{"compound": "Dy5S4", "space_group": "R-3m", "method": "r²SCAN", "volume per atom [Å^3/atom]": 22.5}
{"compound": "Ca24Ru5VO36", "space_group": "P-3", "method": "HSE", "volume per atom [Å^3/atom]": 12.7}
{"compound": "Nd2S3", "space_group": "Pnma", "method": "r2SCAN+rVV10", "volume per atom [Å^3/atom]": 23.6}
{"compound": "Hf7Sn8TcF48", "space_group": "Fm-3m", "method": "r2SCAN0", "volume per atom [Å^3/atom]": 21.1}
{"compound": "RbPdCd3", "space_group": "R-3m", "method": "r2SCAN+rVV10", "volume per atom [Å^3/atom]": 27.9}
{"compound": "Cs2S3", "space_group": "Cmc21", "measured": "volume 34.21 Å³/atom (diffraction)", "method": "HSE", "volume per atom [Å^3/atom]": 36.2}
{"compound": "BSe2 (boron diselenide)", "space_group": "P21", "system": "spin-unpolarized", "method": "r2SCAN+rVV10", "volume per atom [Å^3/atom]": 24.6}
{"compound": "Sc2IrO6", "space_group": "P321", "method": "r²SCAN", "volume per atom [Å^3/atom]": 11.7}
{"compound": "Ca16LaZr15O48", "space_group": "P-1", "method": "r2SCAN0", "volume per atom [Å^3/atom]": 12.9}
{"compound": "VSiO3", "space_group": "C2/c", "method": "r²SCAN", "volume per atom [Å^3/atom]": 10.4}
{"compound": "SrPd3In2", "space_group": "P6/mmm", "method": "r²SCAN", "volume per atom [Å^3/atom]": 21.1}
{"compound": "V3MoO6", "space_group": "R3", "method": "r2SCAN+U+rVV10", "volume per atom [Å^3/atom]": 10.5}
{"compound": "MgB2O4 (magnesium metaborate)", "space_group": "Pbcn", "method": "r²SCAN", "volume per atom [Å^3/atom]": 9.7}
{"compound": "Pa2AuZn3", "space_group": "Fmmm", "method": "r²SCAN", "volume per atom [Å^3/atom]": 19.5}
{"compound": "WZ indium(III) phosphide", "measured": "InP (F-43m): volume 25.41 Å³/atom (diffraction)", "method": "HSE06+D3", "volume per atom [Å^3/atom]": 24.8}
{"compound": "Cu2Ga2Te3Se", "space_group": "C2", "method": "r2SCAN+rVV10", "volume per atom [Å^3/atom]": 25.5}
{"compound": "YMg4Ga2", "space_group": "P42/mnm", "method": "r²SCAN", "volume per atom [Å^3/atom]": 21.5}
{"compound": "NaCa7Sn4Se16", "space_group": "C2/m", "method": "HSEsol", "volume per atom [Å^3/atom]": 28.0}
{"compound": "Ag2HgSnTeSe3", "space_group": "Cm", "method": "HSE06+D3", "volume per atom [Å^3/atom]": 28.1}
{"compound": "CoGa3(NO2)4(NO3)16", "space_group": "C2", "method": "r2SCAN+rVV10", "volume per atom [Å^3/atom]": 12.1}
{"compound": "Cu3InTe4", "space_group": "P-4m2", "method": "r²SCAN", "volume per atom [Å^3/atom]": 27.5}
{"compound": "La7Pd3", "space_group": "P63mc", "method": "r²SCAN", "volume per atom [Å^3/atom]": 30.8}
{"compound": "Cu2ZnSnTe2Se2", "space_group": "C2", "method": "r²SCAN", "volume per atom [Å^3/atom]": 25.8}
{"compound": "TiNb6Mo3", "space_group": "P21/m", "method": "r²SCAN", "volume per atom [Å^3/atom]": 17.0}